DFT results

Formula; Space group; Case; Theory; Remark; Result; measured
Mo3 Nb1 S8; P-6m2; -; DFT (LDA); -; volume 17.1 Å³/atom; -
Bi1 Li1 O6 Sn1 Ti1; R3; +2.25% uniaxial strain along [11-20], other dimensions held; PET-OMat-S (machine-learned potential); -; "energy relative to the unstrained cell 3.258 meV/atom; uniaxial stress, positive in tension 3.509 GPa"; -
C1 O1 Tl2; P3m1; -; DFT (r2SCAN); -; calculated band gap 0.00 eV; -
ScRh3Co3P4; Pm; -; PET-OMat-S (machine-learned potential); -; formation energy -0.82 eV/atom; -
rhombohedral diantimony triselenide; -; -; r2SCAN+D4; -; volume 27.4 Å³/atom; Sb2Se3 (Pnma): volume = 27.09 Å³/atom (diffraction)
Co1 Fe1 Ni1 Pt1; Pmmm; -; DFT (LDA); -; "density of states within about 0.2 eV of the Fermi level 0.802 states/eV per atom; mean Fermi velocity 3.369 10⁵ m/s; spin polarisation near the Fermi level -30.61 %; largest spin moment on one atom 2.747 μB"; -
Ba2 O6 Sn1 Ti1; P4mm; +3% uniaxial strain along [110]; DFT (PBEsol); -; mean transverse strain -0.796 %; -
Ge1 Si3; P3m1; -; DFT (PBEsol); doubtful: the gap is so narrow that the bands may be inverted; hole mass (harmonic mean over directions) 0.201 m_e; -